{"formula": "ordered CaTe0.2Se0.8", "sg": "Immm", "xc": "r2SCAN", "length of lattice vector a [angstrom]": 4.253, "b-axis length [angstrom]": 6.044, "c [angstrom]": 21.32, "density ρ [g/cm³]": 3.902, "average nearest-neighbor distance [angstrom]": 2.970, "minimum first-shell distance around Te [angstrom]": 3.022}
{"formula": "AgSbSe", "sg": "Pnma", "xc": "r2SCAN", "length of lattice vector a [angstrom]": 12.84, "b-axis length [angstrom]": 4.335, "c [angstrom]": 6.368, "density ρ [g/cm³]": 5.785, "average nearest-neighbor distance [angstrom]": 2.594}
{"formula": "AsNO", "sg": "Cc", "xc": "r2SCAN", "length of lattice vector a [angstrom]": 7.248, "b-axis length [angstrom]": 7.056, "c [angstrom]": 4.886, "density ρ [g/cm³]": 3.895, "average nearest-neighbor distance [angstrom]": 1.735, "average nearest-neighbor distance around As (CN = 4) [angstrom]": 1.744}
{"formula": "PtHf2S6", "sg": "P-3m1", "xc": "HSE06+D3", "length of lattice vector a [angstrom]": 3.580, "c [angstrom]": 17.30, "density ρ [g/cm³]": 6.435, "average nearest-neighbor distance [angstrom]": 2.477, "minimum first-shell distance around S [angstrom]": 2.382, "maximum first-shell S–neighbour separation r_max [angstrom]": 2.525}
{"formula": "HgHfCl6", "sg": "R-3", "xc": "r2SCAN", "length of lattice vector a [angstrom]": 6.372, "c [angstrom]": 17.54, "density ρ [g/cm³]": 4.781, "average nearest-neighbor distance [angstrom]": 2.486, "minimum first-shell distance around Cl [angstrom]": 2.458, "maximum first-shell Cl–neighbour separation r_max [angstrom]": 2.689}
{"formula": "MAX-phase InZr2N", "case": "uniaxial strain ∥ [0001]: -0.75%", "xc": "r2SCAN", "length of lattice vector a [angstrom]": 3.299, "c [angstrom]": 14.79, "density ρ [g/cm³]": 7.417, "average nearest-neighbor distance [angstrom]": 2.482, "minimum first-shell distance around In [angstrom]": 3.106, "maximum first-shell In–neighbour separation r_max [angstrom]": 3.299, "experiment": "unstrained InZr2N (MAX phase, P63/mmc): a = 3.27, c = 14.83 Å; unstrained InZr2N (P63/mmc): density = 7.53 g/cm³ (theoretical density from lattice parameters)"}
{"formula": "Y2CaP", "sg": "R-3m", "xc": "r2SCAN", "length of lattice vector a [angstrom]": 3.925, "c [angstrom]": 28.79, "density ρ [g/cm³]": 3.228, "average nearest-neighbor distance [angstrom]": 3.042}
{"formula": "Ga8P3As4Sb", "sg": "Pm", "xc": "HSE06", "length of lattice vector a [angstrom]": 6.933, "b-axis length [angstrom]": 3.999, "c [angstrom]": 13.27, "density ρ [g/cm³]": 4.913, "average nearest-neighbor distance [angstrom]": 2.412, "β (conventional cell) [degrees]": 100.0}
{"formula": "BaTaNO2", "sg": "P4mm", "xc": "HSE06", "length of lattice vector a [angstrom]": 4.046, "c [angstrom]": 4.328, "density ρ [g/cm³]": 8.535, "average nearest-neighbor distance [angstrom]": 2.118}
{"formula": "Al4BAs3Sb2", "sg": "R3m", "xc": "r2SCAN", "length of lattice vector a [angstrom]": 4.051, "c [angstrom]": 50.03, "density ρ [g/cm³]": 4.113, "average nearest-neighbor distance [angstrom]": 2.413, "minimum first-shell distance around As [angstrom]": 2.076, "maximum first-shell As–neighbour separation r_max [angstrom]": 2.472}
{"formula": "h-boron nitride", "case": "pressure: 8 GPa", "xc": "r2SCAN+rVV10", "length of lattice vector a [angstrom]": 2.488, "c [angstrom]": 5.789, "density ρ [g/cm³]": 2.656, "average nearest-neighbor distance [angstrom]": 1.436, "minimum first-shell distance around B [angstrom]": 1.436, "maximum first-shell B–neighbour separation r_max [angstrom]": 1.436, "experiment": "BN (hexagonal layered, AA' stacking, P63/mmc) at ambient pressure: a = 2.507, c = 6.671 Å (300 K, synchrotron powder XRD); BN (hexagonal, P63/mmc) at ambient pressure: density = 2.25 g/cm³ (theoretical)"}
{"formula": "SrCd2AgZn", "sg": "Fmm2", "xc": "PBEsol", "length of lattice vector a [angstrom]": 6.247, "b-axis length [angstrom]": 6.246, "c [angstrom]": 11.88, "density ρ [g/cm³]": 6.958, "average nearest-neighbor distance [angstrom]": 2.791, "average nearest-neighbor distance around Sr (CN = 16) [angstrom]": 3.538}
{"formula": "ordered Zn0.5Cd0.5O", "sg": "P4/mmm", "case": "uniaxial strain ∥ [001]: +1.2%", "xc": "r2SCAN", "length of lattice vector a [angstrom]": 3.188, "c [angstrom]": 4.569, "density ρ [g/cm³]": 7.501, "average nearest-neighbor distance [angstrom]": 2.254, "minimum first-shell distance around Zn [angstrom]": 2.254, "maximum first-shell Zn–neighbour separation r_max [angstrom]": 2.285}
{"formula": "AgNCO", "sg": "P21/m", "xc": "r2SCAN+D3(BJ)", "length of lattice vector a [angstrom]": 3.296, "b-axis length [angstrom]": 6.151, "c [angstrom]": 5.608, "density ρ [g/cm³]": 4.385, "average nearest-neighbor distance [angstrom]": 1.422, "β (conventional cell) [degrees]": 93.08, "experiment": "a = 5.474, b = 6.378, c = 3.417 Å (neutron powder diffraction, on the paper's own axes), density = 4 g/cm³ (293 K)"}
{"formula": "ordered Sn0.5Si0.125Ge0.375", "sg": "Cm", "case": "uniaxial strain ∥ [001]: +1%", "xc": "r2SCAN", "length of lattice vector a [angstrom]": 16.04, "b-axis length [angstrom]": 4.289, "c [angstrom]": 7.507, "density ρ [g/cm³]": 5.245, "average nearest-neighbor distance [angstrom]": 2.544, "minimum first-shell distance around Sn [angstrom]": 2.625}
{"formula": "Sc2Y2O", "sg": "P4/mmm", "xc": "PBEsol", "length of lattice vector a [angstrom]": 4.953, "c [angstrom]": 4.246, "density ρ [g/cm³]": 4.523, "average nearest-neighbor distance [angstrom]": 2.492}
{"formula": "ZnCd3Mg2O6", "sg": "C2", "xc": "PBEsol", "length of lattice vector a [angstrom]": 8.252, "b-axis length [angstrom]": 8.349, "c [angstrom]": 5.891, "density ρ [g/cm³]": 4.479, "average nearest-neighbor distance [angstrom]": 2.023, "β (conventional cell) [degrees]": 91.25}
{"formula": "Nb5Ge", "sg": "P2/m", "xc": "r2SCAN", "length of lattice vector a [angstrom]": 4.430, "b-axis length [angstrom]": 3.471, "c [angstrom]": 7.166, "density ρ [g/cm³]": 8.511, "average nearest-neighbor distance [angstrom]": 2.801, "average nearest-neighbor distance around Ge (CN = 14) [angstrom]": 3.005}
{"formula": "PtRb2Se2", "sg": "Immm", "case": "+2.4% biaxial strain parallel to (100)", "xc": "r2SCAN", "length of lattice vector a [angstrom]": 3.768, "b-axis length [angstrom]": 7.823, "c [angstrom]": 10.42, "density ρ [g/cm³]": 5.665, "average nearest-neighbor distance [angstrom]": 2.915, "minimum first-shell distance around Pt [angstrom]": 2.498}
{"formula": "antiperovskite AlY3C", "xc": "r2SCAN", "length of lattice vector a [angstrom]": 4.887, "density ρ [g/cm³]": 4.349, "average nearest-neighbor distance [angstrom]": 2.646, "average nearest-neighbor distance around Y (CN = 2) [angstrom]": 2.444, "experiment": "a = 4.878 Å (cubic antiperovskite)"}
{"formula": "zinc telluride (ZnTe)", "sg": "P6422", "xc": "r2SCAN", "length of lattice vector a [angstrom]": 4.299, "c [angstrom]": 9.718, "density ρ [g/cm³]": 6.182, "average nearest-neighbor distance [angstrom]": 2.691, "average nearest-neighbor distance around Zn (CN = 4) [angstrom]": 2.691, "experiment": "ZnTe (zincblende, F-43m): density = 5.6 g/cm³ (300 K)"}
{"formula": "Ti2Sr2Ba2Te7Se", "sg": "P1", "case": "pressure: 4 GPa", "xc": "PBEsol", "length of lattice vector a [angstrom]": 6.951, "b-axis length [angstrom]": 6.711, "c [angstrom]": 9.664, "density ρ [g/cm³]": 5.968, "average nearest-neighbor distance [angstrom]": 2.716, "minimum first-shell distance around Te [angstrom]": 2.528}
{"formula": "Pt2IrTi", "sg": "P4/mmm", "xc": "r2SCAN", "length of lattice vector a [angstrom]": 3.861, "c [angstrom]": 3.953, "density ρ [g/cm³]": 17.76, "average nearest-neighbor distance [angstrom]": 2.730}
{"formula": "zinc hexafluorozirconate (ZnZrF6)", "sg": "R-3", "case": "uniaxial strain ∥ [0001]: -1.6%", "xc": "PBEsol", "length of lattice vector a [angstrom]": 5.714, "c [angstrom]": 13.72, "density ρ [g/cm³]": 3.474, "average nearest-neighbor distance [angstrom]": 2.007, "minimum first-shell distance around Zr [angstrom]": 2.006, "maximum first-shell Zr–neighbour separation r_max [angstrom]": 2.006}
{"formula": "Rh9Ta2Zr", "sg": "P-3m1", "xc": "r2SCAN", "length of lattice vector a [angstrom]": 5.494, "c [angstrom]": 6.729, "density ρ [g/cm³]": 13.02, "average nearest-neighbor distance [angstrom]": 2.720, "minimum first-shell distance around Ta [angstrom]": 2.725, "maximum first-shell Ta–neighbour separation r_max [angstrom]": 2.747}
{"formula": "B3PAsSb", "sg": "Imm2", "xc": "r2SCAN", "length of lattice vector a [angstrom]": 3.427, "b-axis length [angstrom]": 3.430, "c [angstrom]": 14.66, "density ρ [g/cm³]": 5.013, "average nearest-neighbor distance [angstrom]": 2.071, "minimum first-shell distance around P [angstrom]": 2.018}
{"formula": "CaMg2BN3", "sg": "P63/mmc", "case": "-1.5% biaxial strain parallel to (0001)", "xc": "r2SCAN", "length of lattice vector a [angstrom]": 3.784, "c [angstrom]": 15.77, "density ρ [g/cm³]": 2.404, "average nearest-neighbor distance [angstrom]": 1.758, "minimum first-shell distance around Mg [angstrom]": 2.029, "maximum first-shell Mg–neighbour separation r_max [angstrom]": 2.257}
{"formula": "MgGeN2", "sg": "I-42d", "case": "at 6 GPa", "xc": "r2SCAN", "length of lattice vector a [angstrom]": 4.635, "c [angstrom]": 8.438, "density ρ [g/cm³]": 4.579, "average nearest-neighbor distance [angstrom]": 1.904, "minimum first-shell distance around Ge [angstrom]": 1.854, "maximum first-shell Ge–neighbour separation r_max [angstrom]": 1.854, "experiment": "MgGeN2 (Pna21) at ambient pressure: density = 4.41 g/cm³ (X-ray density, X-ray powder diffraction)"}
{"formula": "AgY2Cd", "sg": "P4/mmm", "xc": "r2SCAN", "length of lattice vector a [angstrom]": 3.665, "c [angstrom]": 7.431, "density ρ [g/cm³]": 6.624, "average nearest-neighbor distance [angstrom]": 3.165, "minimum first-shell distance around Ag [angstrom]": 3.140, "maximum first-shell Ag–neighbour separation r_max [angstrom]": 3.140}
{"formula": "CdCaSrAsSb", "sg": "Cmc21", "xc": "HSE06", "length of lattice vector a [angstrom]": 4.521, "b-axis length [angstrom]": 17.20, "c [angstrom]": 7.630, "density ρ [g/cm³]": 4.889, "average nearest-neighbor distance [angstrom]": 2.886, "minimum first-shell distance around Sb [angstrom]": 2.942}
{"formula": "WPt5", "sg": "P-62m", "xc": "r2SCAN", "length of lattice vector a [angstrom]": 4.815, "c [angstrom]": 4.561, "density ρ [g/cm³]": 21.02, "average nearest-neighbor distance [angstrom]": 2.753, "minimum first-shell distance around Pt [angstrom]": 2.730, "maximum first-shell Pt–neighbour separation r_max [angstrom]": 2.805}
{"formula": "YSeI", "sg": "Pmmn", "case": "-1% biaxial strain parallel to (001)", "xc": "HSE06+D3", "length of lattice vector a [angstrom]": 4.183, "b-axis length [angstrom]": 5.556, "c [angstrom]": 9.315, "density ρ [g/cm³]": 4.522, "average nearest-neighbor distance [angstrom]": 2.877, "minimum first-shell distance around I [angstrom]": 3.021}